Ba2TeS (#123)
functional: PET-OMAD-S+D3(BJ) (machine-learned potential)
atomic volume: 35.8 Å3/atom

Ni4Ca2B4ON (#65)
functional: PET-OMat-S (machine-learned potential)
atomic volume: 10.5 Å3/atom

InCuNiZr (#216)
functional: HSE06 hybrid DFT
atomic volume: 15.9 Å3/atom

In4AsSb3 (#156)
functional: HSE12+SOC
atomic volume: 33.1 Å3/atom

CuSeO3 (#2), at 2 GPa
functional: rVV10
remark: not the ground state
atomic volume: 13.4 Å3/atom
experiment: CuSeO3 (P21/c) at ambient pressure: volume = 13.36 Å³/atom (diffraction)

tetragonal PbTiO3 (P4mm), -1.2% uniaxial strain along [100]
functional: AM05
atomic volume: 12.8 Å3/atom
experiment: unstrained PbTiO3 (P4mm): volume = 12.66 Å³/atom (90 K, diffraction)

InPtRh2 (#123)
functional: N12
atomic volume: 15.4 Å3/atom

YAuTe2 (R-3m)
functional: r2SCAN meta-GGA
atomic volume: 37.3 Å3/atom